Computed values

compound	space group	system	observed	functional	volume [Å³/atom]
CuBr	Fm-3m	-	CuBr (F-43m): volume 23.09 Å³/atom (diffraction)	r2SCAN	19.2
NiFe	Pm-3m	-	NiFe (P4/mmm): volume 11.49 Å³/atom (diffraction)	PBEsol	11.1
GaInSb2	P3m1	-	-	LDA	30.7
NbLi2AsO6	R3	+1.5% [0001] uniaxial strain	-	PBEsol	10.4
FeCoB	Fmmm	+1.6% biaxial strain in the (100) plane	-	MACE-MPA-0 (machine-learned potential)	9.0
Mg2SeSO2	R3m	-	-	AM05	15.5
Mo2SSe3	P3m1	-	-	PBE+D3(BJ)	19.0
Sn2Ge5Si	Ama2	-	-	GFN1-xTB (tight binding)	25.7
Zn3Mg4O7	R-3m	-	-	SevenNet-l3i5 (machine-learned potential)	9.9
FeYGe3	Cmmm	-	-	PBE	18.6
SnRuBa2O6	P4/mmm	-	-	MACE-MPA-0 (machine-learned potential)	14.1
Cs2NaAlF6	Fm-3m	-	Cs2NaAlF6 (R-3m): volume 16.42 Å³/atom (diffraction)	r2SCAN	15.8
NaH2OCl	Cmcm	-	-	PBEsol	13.7
NiRhMnGe	F-43m	-	-	PBE	13.3
NiCoGeSi	P4mm	-1.5% biaxial strain parallel to (100)	-	PET-OMat-S (machine-learned potential)	12.2
ThGeSe	I4/mmm	+2.4% [100] uniaxial strain	-	PET-OMat-S (machine-learned potential)	24.7
TaNSe	P21/c	+0.8% [010] uniaxial strain	-	PET-MAD-S 1.6 (machine-learned potential)	14.7
Ga4ZnCdO8	F-43m	-2.4% [110] uniaxial strain	-	MACE-MPA-0+D3(BJ) (machine-learned potential)	11.0
InSc2YAs4	I4/mmm	-	-	r2SCAN	22.5
BiTaP2O10	Pm	-	-	PBE	13.8
HfZrO4	R-3m	-	-	optB88-vdW	10.9
cubic PbCsF3	Pm-3m	-1% [111] uniaxial strain	unstrained PbCsF3 (Pm-3m): volume 21.77 Å³/atom (diffraction)	PBE+D3(BJ)	23.3
beta-AlLi	Fd-3m	-	-	LDA	15.3
In2Ga3AlP6	Cm	-1.5% uniaxial strain along [010]	-	PET-OMAD-S (machine-learned potential)	21.7